{"compound": "Cr₂RuS₅", "space_group": "Cm", "method": "r²SCAN+rVV10", "heat of formation [eV atom⁻¹]": -0.85}
{"compound": "CoFe₃V₂O₁₀", "space_group": "P1", "method": "r²SCAN+U", "heat of formation [eV atom⁻¹]": -1.88}
{"compound": "Na₂PtZrO₅", "space_group": "Pnma", "method": "r2SCAN", "heat of formation [eV atom⁻¹]": -2.00}
{"compound": "LaTiSbS₆", "space_group": "P2₁/m", "method": "r²SCAN+rVV10", "heat of formation [eV atom⁻¹]": -1.20}
{"compound": "Mg₂HgZnTe₄", "space_group": "I4̄", "method": "r²SCAN+rVV10", "heat of formation [eV atom⁻¹]": -0.67}
{"compound": "monoclinic InSe", "space_group": "C2/m", "measured": "InSe (R3m): formation enthalpy = -118 kJ/mol, or -0.6114 eV/atom (powder, 298 K, standard enthalpy from Barin's thermochemical tables)", "method": "r²SCAN+rVV10", "heat of formation [eV atom⁻¹]": -0.64}
{"compound": "Cu₃SnO₅", "space_group": "Cm", "method": "r²SCAN+rVV10", "heat of formation [eV atom⁻¹]": -1.00}
{"compound": "ZrTiO₃", "space_group": "P2₁2₁2₁", "method": "r²SCAN+U", "heat of formation [eV atom⁻¹]": -3.30}
{"compound": "Fe₃Ni₄Zn", "space_group": "P4/mmm", "method": "r2SCAN", "heat of formation [eV atom⁻¹]": -0.12}
{"compound": "Cr2GeC", "space_group": "R-3m", "method": "r2SCAN", "heat of formation [eV atom⁻¹]": -0.02}
{"compound": "TaCo₃", "space_group": "I4/mmm", "method": "r2SCAN", "heat of formation [eV atom⁻¹]": -0.05}
{"compound": "MnVI4", "space_group": "Fdd2", "method": "r²SCAN+U+rVV10", "heat of formation [eV atom⁻¹]": -0.74}
{"compound": "PdAl2O4", "space_group": "P21/c", "method": "r2SCAN", "heat of formation [eV atom⁻¹]": -2.47}
{"compound": "W2MnB4", "space_group": "Immm", "method": "r2SCAN", "heat of formation [eV atom⁻¹]": -0.30}
{"compound": "Zn3Sb2P4", "space_group": "P-1", "method": "r²SCAN+rVV10", "heat of formation [eV atom⁻¹]": -0.16}
{"compound": "Sr₅CoP₄", "space_group": "P2₁", "method": "r2SCAN", "heat of formation [eV atom⁻¹]": -1.02}
{"compound": "ZrSnS4", "space_group": "P2/m", "method": "r²SCAN+rVV10", "heat of formation [eV atom⁻¹]": -1.09}
{"compound": "Ni₂MoSe₅", "space_group": "P3m1", "method": "r²SCAN+rVV10", "heat of formation [eV atom⁻¹]": -0.47}
{"compound": "NiPd₂O₃", "space_group": "P1", "method": "r²SCAN+U", "heat of formation [eV atom⁻¹]": -0.74}
{"compound": "HfTi3O5", "space_group": "P-1", "method": "r²SCAN+U", "heat of formation [eV atom⁻¹]": -2.90}
{"compound": "K₂Na₂Li₂Co₂O₅", "space_group": "P4₂/mnm", "method": "r²SCAN+U", "heat of formation [eV atom⁻¹]": -1.51}
{"compound": "IrP2O5", "space_group": "P1", "method": "r²SCAN+rVV10", "heat of formation [eV atom⁻¹]": -1.80}
{"compound": "ScGe₃As₅", "space_group": "P3m1", "method": "r²SCAN+rVV10", "heat of formation [eV atom⁻¹]": -0.35}
{"compound": "YCo3Si", "space_group": "Imma", "method": "r2SCAN", "heat of formation [eV atom⁻¹]": -0.29}